First-principles data

Compound & Space group & System & experiment & Functional & Remark & Calculated electronic band gap [eV] \\
\hline
trigonal In4Al2AsSb5 & P3m1 & +1% (0001) biaxial strain & - & HSE & - & 0.28 \\
Mo2Si & P-31m & - & - & PBEsol+DMFT & - & 0.00 \\
PdAl2 & Fm-3m & - & - & r2SCAN+rVV10 & - & 0.00 \\
tetragonal LaTaAsO & P4/nmm & - & - & HSE & - & 0.00 \\
cubic Ti8CO & Fm-3m & - & - & HSEsol & - & 0.00 \\
tetragonal Zr2Sb & I4/mmm & - & - & optB88-vdW & - & 0.00 \\
KAuI2 & P63/mmc & - & - & r2SCAN0 & - & 5.06 \\
tetragonal Mg2ScPd3 & P4/mmm & +1.5% axial strain in the [110] direction & - & sX-LDA & - & 0.00 \\
trigonal Cd3Zn3SeTe5 & P3m1 & P = 1.5 GPa & - & r2SCAN0 & - & 2.12 \\
vacancy-ordered double perovskite cesium hexachlorotitanate & - & - & Cs2TiCl6 (Fm-3m): optical gap 2.54 eV (film, optical absorption onset) & LDA (VWN) & - & 2.13 \\
rhombohedral MgTiN2 & R-3m & - & - & MS-PBEl & - & 0.62 \\
wurtz-stannite Cu2CdSiSe4 & - & - & - & DD-PBE0 & - & 1.31 \\
monoclinic Cs2Al2As2S & C2/m & keeping the Cs2Al2P2S lattice & - & DFT-LDA & - & 1.56 \\
bismuthinite (Bi2S3) & Pnma & -2.4% uniaxial strain along [001] & unstrained Bi2S3 (orthorhombic, Pnma): band gap 1.25 eV & HSE06+D3(BJ) & - & 1.77 \\
tetragonal CdHg4Se4Te & I-4m2 & - & - & HISS & - & 0.32 \\
L12 NbRu3 & Pm-3m & -1% axial strain in the [001] direction & unstrained NbRu3 (phase not stated): band gap 0 eV (a metal, no gap) & SCAN+rVV10 & - & 0.00 \\
Pb2FeO2F2 & I4/mmm & - & - & HSE03 & doubtful & 1.86 \\
orthorhombic BaSr2S3 & Immm & - & - & HSEsol & - & 2.56 \\
trigonal CaCu2Se2 & P-3m1 & - & - & HSE & - & 1.83 \\
orthorhombic Ba2Ir2CoRhB4 & C222 & - & - & optB88-vdW & - & 0.00 \\
coesite (silica) & - & -1% (010) biaxial strain & unstrained SiO2 (hexagonal, P3121): band gap 8.9 eV (direct) & HSE & - & 7.73 \\
Cd2Sn2As2BiSb & C2 & +2.4% uniaxial strain along [100] & - & PBE0 & - & 0.53 \\
hexagonal KTlS2 & P-6m2 & - & - & LDA (VWN) & - & 1.04 \\
rhombohedral In5N2PAs2 & R3m & +0.8% (0001) biaxial strain & - & EV93 & - & 0.00 \\